1. Eu2Zn4SiGe3 [Amm2]: PBEsol atomic volume 18.5 Å³ per atom
2. Co2Cu5 [Immm]: PET-OMat-S (machine-learned potential) atomic volume 11.5 Å³ per atom
3. Mo2W2Cr9 [R3m]: PET-OMat-S (machine-learned potential) atomic volume 13.1 Å³ per atom
4. ordered Sc3AsSe1.5S0.5 [C2]: HSE03 atomic volume 19.8 Å³ per atom
5. Ga4Al4As6BiSb [Pm]: r2SCAN atomic volume 24.8 Å³ per atom
6. Ti2NiPtAl10 [I4/mmm]: PET-OMat-S (machine-learned potential) atomic volume 16.1 Å³ per atom
7. ZrNbMo2Cr4C4 [I4mm]: r2SCAN+rVV10 atomic volume 11.4 Å³ per atom
8. tantalum tungsten boride Ta2WB6 [R-3m]: PBEsol atomic volume 8.9 Å³ per atom
9. ordered Zr0.5Ti0.5N [I41/amd]: PBEsol atomic volume 10.6 Å³ per atom
10. hafnium zirconium tin germanide Hf2Zr4Sn2Ge [Amm2]: r2SCAN atomic volume 21.7 Å³ per atom
11. ordered Sr0.5Ca0.5Co2B2 [F222]: PBEsol atomic volume 12.2 Å³ per atom
12. Ti8Fe6IrRh intermetallic [I4/mmm]: r2SCAN (remark: doubtful) atomic volume 13.6 Å³ per atom
13. Li2BaGeO4 [I-42m]: SevenNet-0 (machine-learned potential) atomic volume 13.6 Å³ per atom
14. zirconium iron platinum antimonide Zr2FePtSb2 [I-42d]: PBEsol atomic volume 19.8 Å³ per atom
15. ordered Cs1.5Na1.5As [R-3m]: SevenNet-l3i5 (machine-learned potential) atomic volume 41.4 Å³ per atom
16. WSi2O6 [C2/c]: PET-OMat-S (machine-learned potential) atomic volume 12.7 Å³ per atom
17. Mo4Cr3 intermetallic [I4/mmm]: PET-OMat-S (machine-learned potential) atomic volume 14.1 Å³ per atom
18. RhPt2Ga2 [P-3m1]: r2SCAN atomic volume 15.4 Å³ per atom
19. ordered Sr2Hf0.5Ti0.5O4 [Cmmm]: SevenNet-0 (machine-learned potential) atomic volume 14.7 Å³ per atom
20. BaAu2 intermetallic [I41/amd]: PET-OMat-S (machine-learned potential) atomic volume 30.0 Å³ per atom [measured: BaAu2 (P6/mmm): volume 27.44 Å³/atom (diffraction)]
21. SnZrS2Se2 [P-1]: r2SCAN+D3(BJ) atomic volume 24.7 Å³ per atom
22. In2TeS [Ima2]: PET-MAD-S 1.6 (machine-learned potential) atomic volume 30.0 Å³ per atom
23. zirconium sulfide ZrS2 [R-3m]: LDA atomic volume 21.7 Å³ per atom
24. Cs4Li4Se3S [Cm]: PBEsol (remark: doubtful: it relaxed to a cell whose proportions differ from the given one's by over 8%) atomic volume 36.5 Å³ per atom
25. gadolinium gallium oxide GdGaO3 [C2/m]: SevenNet-0 (machine-learned potential) atomic volume 13.0 Å³ per atom
26. In5SnSb2AsTe [P1]: r2SCAN atomic volume 34.3 Å³ per atom
27. ordered Zr0.5Hf0.5S1.5Se0.5 [Cm]: rev-vdW-DF2 atomic volume 22.9 Å³ per atom
28. CuI2Br [P21/m]: PBEsol atomic volume 31.2 Å³ per atom
29. Ni2CuIn intermetallic [I4/mmm]: r2SCAN atomic volume 13.0 Å³ per atom
30. nickel molybdenum aluminum boride Ni3MoAl2B4 [Cm]: SOGGA atomic volume 9.7 Å³ per atom
31. Hf2Nb2Zn intermetallic [I4/mmm]: r2SCAN atomic volume 18.7 Å³ per atom
32. nickel platinum silicide Ni3Pt5Si4 [I-42m]: PET-OMat-S (machine-learned potential) atomic volume 14.6 Å³ per atom